Computed values

DFT (r2SCAN) predicts that MgZnY4O8 [F-43m] has a static permittivity of 14.3.

hybrid DFT (HSE06) gives orthorhombic V<sub>2</sub>HfC<sub>2</sub> [Immm] a lowest optical phonon at the zone centre (negative if imaginary) of 160.2 cm⁻¹.

PBE0+SOC predicts that tetragonal ScLu<sub>3</sub>S<sub>4</sub>F<sub>4</sub> [I4mm] has a shear modulus (Hill average) of 54.90 GPa, a Young's modulus (Hill average) of 142.7 GPa, a highest zone-centre vibration of the computed cell of 403.5 cm⁻¹, an energy of mixing from ScSF and LuSF in the P4/nmm structure of 10.78 meV/atom, a Poisson's ratio (Hill average) of 0.299 and a longitudinal speed of sound in a polycrystal of 5.184 km/s.

DFT (r2SCAN) predicts that orthorhombic ordered Cd<sub>0.5</sub>Hg<sub>0.5</sub>S<sub>0.25</sub>Se<sub>0.5</sub>Te<sub>0.25</sub> [Amm2] has an energy of formation of -0.45 eV/atom.

DFT-PBEsol gives Si3C [C2/m] (+1.5% biaxial strain in the (001) plane) a volume of 14.8 Å³/atom.

DFT-PBEsol gives cubic Cr<sub>3</sub>Ge [Pm-3n] (remark: without LO-TO splitting) a top optical phonon of 329 cm-1.

DFT-PBEsol gives MgCdGe2As4 [I-4] an energy of formation of -0.14 eV/atom.

DFT (LDA) predicts that cinnabar (mercury sulfide) (sheared by +2.25% between the [0001] and [1-100] axes) (remark: without LO-TO splitting) has a top optical phonon of 325 cm-1. Experiment gives unstrained HgS (cinnabar, P3121) a highest zone-centre phonon of 347.6 cm⁻¹ (powder, Raman spectroscopy).

DFT (r2SCAN) gives tetragonal Zn<sub>6</sub>AuPdIr<sub>4</sub> [I4/mmm] (uniaxial strain ε = +2% along [001]) a density of states within about 0.4 eV of the Fermi level of 0.439 states/eV per atom, an energy relative to the unstrained cell of 2.312 meV/atom and a uniaxial stress, positive in tension of 2.497 GPa.

DFT-PBEsol gives tetragonal Al<sub>5</sub>CuLa [P4/mmm] (remark: without LO-TO splitting) a top optical phonon of 332 cm-1.

DFT (r2SCAN) gives monoclinic Tl<sub>2</sub>CaCl<sub>4</sub> [C2/m] a bulk modulus of 14 GPa.

mTASK predicts that monoclinic ordered MgSiP<sub>1.5</sub>As<sub>0.5</sub> [C2] has a hole mass (harmonic mean over directions) of 0.401 m_e.

HSEsol gives Ba2Ni2In [R-3m] a volume of 32.6 Å³/atom.

HISS predicts that rhombohedral CuAgBa<sub>2</sub> [R3m] has an elastic constant C13 of 7.55 GPa, an elastic constant C33 of 20.65 GPa, an elastic constant C44 of 4.70 GPa, a Poisson's ratio (Hill average) of 0.297, a longitudinal speed of sound in a polycrystal of 2.376 km/s and a transverse speed of sound in a polycrystal of 1.277 km/s.

DFT (r2SCAN) predicts that LuNbO4 [Cmcm] has a lowest optical phonon at the zone centre (negative if imaginary) of 87.89 cm⁻¹, a mean electronic relative permittivity of 3.550 and a long-wavelength refractive index (mean over directions) of 1.884.

GAM gives triclinic ordered TaAs<sub>1.5</sub>P<sub>0.5</sub> [P1] a volume of 17.0 Å³/atom.

hybrid DFT (HSE06) gives trigonal AlIn<sub>5</sub>N<sub>3</sub>P<sub>3</sub> [P3m1] a density of states within about 0.4 eV of the Fermi level of 0.038 states/eV per atom.

hybrid DFT (HSE06) gives tetragonal ZnMgLa<sub>2</sub>N [P4/mmm] (external pressure of 4.5 GPa) (remark: without LO-TO splitting) a top optical phonon of 581 cm-1.

DFT-PBEsol gives tetragonal Ga<sub>4</sub>CN<sub>2</sub>O [I-42m] (in the unit cell of Al<sub>4</sub>CN<sub>2</sub>O) a theoretical smallest direct gap of 2.058 eV.

hybrid DFT (HSE06) gives hexagonal NaClF<sub>2</sub> [P6<sub>3</sub>/mmc] an energy of formation of -1.63 eV/atom.

DFT (r2SCAN) predicts that hexagonal SnTi<sub>2</sub> [P6<sub>3</sub>/mmc] has a volume of 18.1 Å³/atom. When it is measured, the volume is 17.81 Å³/atom (diffraction).

hybrid DFT (HSE06) gives orthorhombic Sn<sub>2</sub>Ge<sub>4</sub>SiC [Fmm2] (uniaxial strain ε = +2.4% along [001]) a theoretical band gap of 0.00 eV.

DFT-PBEsol gives rhombohedral TiCrCN [R3m] (external pressure of 7.5 GPa) a lowest optical phonon at the zone centre (negative if imaginary) of 195.3 cm⁻¹.

PET-OMat-S (machine-learned potential) predicts that tetragonal AuPtCa<sub>2</sub> [P4/mmm] has a volume of 22.8 Å³/atom.